Simulation summary

KLiZnP2O7 (P21/c, monoclinic) was studied in HSE06, where its computed band-gap energy equals 6.46 eV.

Sc2BiS (R-3m, rhombohedral) was studied in r2SCAN, where its K_0 equals 80 GPa.

Within r2SCAN, spinel MgAl2S4 is found to have a volume of 18.9 Å3/atom. Experiment gives MgAl2S4 (Pnma) a volume of 19.10 Å³/atom (diffraction).

ordered Rb0.5K1.5SeO3 (P-3, trigonal) was studied in HSE06, where its computed band-gap energy equals 5.68 eV.

Within r2SCAN+rVV10, Hg2Cd3SeS4 (I-4m2) is found to have a density of 6.06 g/cm3, an E_compound − E_competing phases of 20 meV per atom and a cohesive energy (E_coh) of 2.60 eV/atom.

Pd5Se8 (F-43m, cubic) was studied in r2SCAN, where its enthalpy of formation equals -0.30 eV/atom.

A neutral Ho vacancy in HoPtGe (Pnma, orthorhombic) was studied in r2SCAN (remark: 4f moments left out), where its net magnetic moment of the vacancy supercell relative to the pristine supercell equals 0.00 μ_B.

Within r2SCAN+rVV10, a (100)-oriented SnGeS3 surface (P21/c, monoclinic) is found to have a surface energy per unit area of 0.17 J/m².

Within r2SCAN+rVV10, a (10-11)-oriented CaAl5 surface (P6/mmm, hexagonal) is found to have a work function φ of 4.17 eV.

ErPdTl (P-62m, hexagonal) was studied in r2SCAN, where its shear modulus μ equals 33 GPa and its Young's modulus of elasticity equals 88 GPa.

Within r2SCAN+rVV10, a (112)-oriented Pt2Si surface (I4/mmm, tetragonal) is found to have a work function φ of 5.31 eV. As measured, Pt2Si (I4/mmm) has a work function of 5.17 eV (photoemission in ultrahigh vacuum).

Sr7YCu8O16 (I4/mmm) was studied in r2SCAN+U, where its shear modulus μ equals 71 GPa and its Young's modulus of elasticity equals 179 GPa.

A neutral O vacancy in CsSbTeO6 (Imma, orthorhombic) was studied in r2SCAN with the RPA's correction, where its RPA-corrected oxygen vacancy formation energy equals 2.81 eV.

Within the study of a defect (r2SCAN, against HSE06's band edges), N on O's site in pyrochlore Sc2Si2O7 (Fd-3m) is found to have an energy of formation of the defect with the Fermi energy at the gap centre, in the growth limit that favours it of 1.80 eV.

cubic SrZrO3 (Pm-3m) was studied in r2SCAN, where its volume equals 14.3 Å3/atom. Measurements on SrZrO3 (Pnma) find a volume of 13.79 Å³/atom (diffraction).

ZrTaSi (Pnma, orthorhombic) was studied in r2SCAN, where its elongation of the crystal's equilibrium form equals 1.02, its flatness of the equilibrium crystal shape equals 1.05, its largest {hkl} Wulff area fraction equals 25 %, its average surface energy of the equilibrium crystal shape equals 2.40 J/m², its formation energy of a 5 nm nanoparticle equals -0.445 eV/atom and its sphericity (Wulff construction) equals 0.96.

Within the study of adsorption in HSE06+D4 (starting from r2SCAN's structures), the (210) surface of MgZn3O4 (Pmn21) (slab: large) is found to have an E_ads of CO (HSE06+D4) of -0.60 eV.

Ca3EuO4 (R-3m, rhombohedral) was studied in r2SCAN+rVV10, where its density equals 4.91 g/cm3, its E_compound − E_competing phases equals 23 meV per atom, its cohesive energy (E_coh) equals 5.77 eV/atom and its N(E_F) equals 0.17 per eV per atom.

a (010)-oriented wolframite InTaO4 surface was studied in band alignment (HSE06, as a correction to r2SCAN), where its electron barrier height Φ_e from cubic SiC calculated with HSE06 equals 1.66 eV, its HSE06 hole injection barrier from cubic SiC equals 1.42 eV and its HSE06 limiting barrier height for carriers from cubic SiC at the most stable facet equals 1.42 eV.

Within r2SCAN+rVV10, Co2NbTe2 (Pnma, orthorhombic) is found to have a net magnetic moment μ of 0.00 μB/atom.

Within a hydrogen-like model (on r2SCAN's band mass), Sb on W's site in Zn2WO4 (C2/c) (remark: a hydrogen-like estimate) is found to have an acceptor CTL w.r.t. VBM of 0.02 eV.

Er3CuAl3Ge2 (P-62m) was studied in PBEsol, where its volume equals 18.6 Å3/atom.

Within the study of a defect in DD-RSH-CAM (on r2SCAN's structures), interstitial Cl in ordered Ba0.5Sr0.5O (R-3m, rhombohedral) is found to have a donor level below the CBM (DD-RSH-CAM) of 3.90 eV, an E_A − E_VBM of the defect (DD-RSH-CAM) of 2.91 eV and a DD-RSH-CAM depth of the defect's deepest level from the nearer band edge of 2.46 eV.

a (010)-oriented CsGdSiS4 surface (P212121, orthorhombic) was studied in r2SCAN (remark: on (010), next to Gd and S), where its r2SCAN H2(g) dissociative chemisorption barrier equals 1.377 eV, its energy barrier for H2 dissociation from the molecularly adsorbed state (r²SCAN) equals 1.44 eV, its r2SCAN TS energy for H2 dissociation relative to the gas-phase molecule and clean surface equals 1.38 eV and its E_FS(H2 dissociation, adjacent fragments, r²SCAN) equals 1.35 eV.

CuAu-I Ga0.5Al0.5As was studied in r2SCAN+rVV10, where its average surface energy of the equilibrium crystal shape equals 0.93 J/m², its largest {hkl} Wulff area fraction equals 62 %, its flatness of the equilibrium crystal shape equals 1.01, its elongation of the crystal's equilibrium form equals 1, its sphericity (Wulff construction) equals 0.92 and its formation energy of a 5 nm nanoparticle equals -0.345 eV/atom.

Within r2SCAN, YSi3 (Cmcm, orthorhombic) is found to have an enthalpy of formation of -0.34 eV/atom.

a (0001)-oriented C40 TaSi2 surface was studied in the study of adsorption in HSE06+D4 (starting from r2SCAN's structures), where its E_ads(H) from HSE06+D4 equals -0.503 eV.

Within r2SCAN, the (211) surface of B2 PdCu (Pm-3m) is found to have a surface energy per unit area of 1.81 J/m².

Within DD-RSH-CAM with spin-orbit coupling, Ga2SiS (P-4m2, tetragonal) is found to have a computed difference between the lowest direct and fundamental band gaps (E_dir − E_g) in DD-RSH-CAM of 0.03 eV.

Within RPBE, the (01-12) surface of Ti8C5 (R-3m) is found to have a nitrogen adsorption energy calculated with the RPBE functional of -3.49 eV.

gamma-MgAgSb was studied in r2SCAN, where its lowest antisite pair formation energy equals 0.97 eV.

Within r2SCAN, DyPd7Au4 (P-1, triclinic) is found to have a K_0 of 158 GPa.